At the r2SCAN level, ordered Hf2.5Zr0.5S (space group C2) shows a D(E) averaged from about 0.2 eV below to about 0.2 eV above EF of 0.615 states/eV per atom.
According to PET-OMat-S (machine-learned potential), BaSn (space group P63/mmc) has an E_form of -0.54 eV/atom.
According to LDA, CaInSn (space group P63/mmc) (pressure: 1.5 GPa) has a D(E) averaged from about 0.2 eV below to about 0.2 eV above EF of 0.346 states/eV per atom.
According to optPBE-vdW, Pb4GeSi7 (space group P3m1) has a D(E) averaged from about 0.4 eV below to about 0.4 eV above EF of 0.361 states/eV per atom.
According to MACE-MPA-0+D3(BJ) (machine-learned potential), HgAlInSe2Te2 (space group C2) has a Hill shear modulus of 16.23 GPa, a Young's modulus E in the Hill approximation of 41.79 GPa, a Poisson's ratio (Voigt–Reuss–Hill average) of 0.288, a polycrystalline P-wave velocity of 3.037 km s⁻¹, a S-wave velocity of the polycrystalline material of 1.658 km s⁻¹ and a θD^el of 176.5 K.
According to PBEsol+DMFT, HNiS2 (space group Pmn21) (keeping the HRhS2 lattice) has a largest long-lived d-shell local moment in the paramagnetic state of 0.169 μ_B, a maximum short-time (τ = 0) d-shell moment of 1.120 μ_B and a quasiparticle mass enhancement of 1.263.
In the lab, Ga2Te3 (defect zincblende, F-43m) shows a band gap of 1.35 eV. According to HSE06+D3(BJ), Ga2Te3 (space group Fmm2) has a theoretical bandgap energy of 0.00 eV.
According to N12-SX, Nb2Au (space group I4/mcm) has a theoretical bandgap energy of 0.00 eV.
According to SevenNet-0+D3(BJ) (machine-learned potential), C10Br8 (space group P21/c) has an E_form of 0.07 eV/atom.
At the PET-OMAD-S (machine-learned potential) level, Pb3SSe2 (space group C2/m) (C2/m-type ordering) shows a cell volume per atom of 27.5 Å3/atom.
Experiment gives unstrained C6H18N8O6S2 (P-1) a volume of 9.19 Å³/atom (100 K, diffraction). According to r²SCAN+D3(BJ), C6H18N8O6S2 (space group P-1) ((001) plane strained biaxially by -2.4%) has a cell volume per atom of 8.7 Å3/atom.
According to r2SCAN, B20 CoGe (space group P213) (+1.5% biaxial strain in the (111) plane) has a strain energy of 5.246 meV atom⁻¹ and a mean biaxial stress (tension positive) of 4.718 GPa.
According to HSE06, thortveitite-type In2Ge2O7 (space group C2/m) (applied [001]–[010] shear of +1.5%) has a mean distance to the closest neighbouring atom of 1.810 Å, a minimum first-shell coordination distance d_min of Ge of 1.721 Å and a longest Ge–X distance (X = first-shell neighbor) of 1.754 Å.
At the MACE-MPA-0 (machine-learned potential) level, CsAgPdSe2 (space group Imm2) shows a lowest optical phonon frequency at Γ (imaginary shown as negative) of 32.80 1/cm.
According to PBEsol+DMFT, VSn2PtS8 (space group P-3m1) (keeping the VSn2PtSe8 lattice) has a largest long-lived d-shell local moment in the paramagnetic state of 1.210 μ_B, a maximum short-time (τ = 0) d-shell moment of 1.983 μ_B and a quasiparticle mass enhancement of 2.309.
According to PBEsol, ordered Ba0.5Ca0.5F (space group R-3m) has an E_form of -2.92 eV/atom.
At the r2SCAN level, LiMnBi (space group P4/nmm) shows an electron effective mass m* of 0.60 m0.
At the PET-MAD-S 1.6 (machine-learned potential) level, ordered Ge0.2Si0.8C (space group P3m1) shows a cell volume per atom of 10.7 Å3/atom.
At the r2SCAN level, Nb2MoReSe8 (space group P3m1) ((0001) plane strained biaxially by -3%) shows a D(E) averaged from about 0.4 eV below to about 0.4 eV above EF of 0.551 states/eV per atom.
According to r2SCAN, Cu4Al (space group P213) ((110) plane strained biaxially by +2%) has a cell volume per atom of 12.5 Å3/atom.
According to AM05, Ca2ScAg4Ge3 (space group P-4m2) has a D(E) averaged from about 0.2 eV below to about 0.2 eV above EF of 0.419 states/eV per atom.
According to HSE06, Pb3CdSe2Te2 (space group R-3m) has a theoretical Eg^dir of 1.201 eV.
At the r²SCAN+rVV10 level, Ga3N2Sb (space group R32) shows a density of 4.378 g/cm3, a mean distance to the closest neighbouring atom of 1.971 Å, a lattice parameter along the a axis of 5.565 Å, a unit-cell parameter c of 30.46 Å and an average Sb-site bond length (3 nearest neighbors) of 2.604 Å.
At the PBEsol level, NiRhF6 (space group P-31c) shows a D(E) averaged from about 0.4 eV below to about 0.4 eV above EF of 0.752 states/eV per atom, a near-EF spin polarization of -42.55 % and a maximum local spin moment of 1.714 μ_B.
At the PBEsol level, blue gold (AuIn2) (-0.75% uniaxial strain parallel to [111]) shows a D(E) averaged from about 0.2 eV below to about 0.2 eV above EF of 0.344 states/eV per atom, an average vF of 11.51 10⁵ m/s, a strain energy of 0.143 meV atom⁻¹ and a σ (uniaxial, tension positive) of -0.386 GPa.
According to rSCAN, TiMn4Al (space group F-43m) (-4.5% biaxial strain in the (111) plane) has a cell volume per atom of 11.5 Å3/atom.
According to optB88-vdW, MoPt3Si2 (space group P4/mmm) has a cell volume per atom of 15.1 Å3/atom.
According to r2SCAN, PtAg3 (space group Pm-3m) (at 8 GPa) (remark: doubtful: the k-mesh, or the interpolation on it, may be too coarse) has a D(E) averaged from about 0.2 eV below to about 0.2 eV above EF of 0.258 states/eV per atom and an average vF of 9.316 10⁵ m/s.
At the DSH level, CO2 (space group P42/mnm) (pressure: 2 GPa) shows a k (589 nm) of 0.000 and a k (193 nm) of 0.000.
According to LAK, Ba5N4 (space group Cmce) has a theoretical bandgap energy of 0.55 eV.
According to PET-OMat-S (machine-learned potential), EuCa6 (space group R-3) ((0001) plane strained biaxially by +1.2%) has a strain energy of 1.400 meV atom⁻¹ and a mean biaxial stress (tension positive) of 0.436 GPa.
At the PET-OMAD-S (machine-learned potential) level, C18H12AgS12 (space group P-1) (remark: doubtful: it includes the strain energy of another functional's geometry) shows an E_form of 0.09 eV/atom.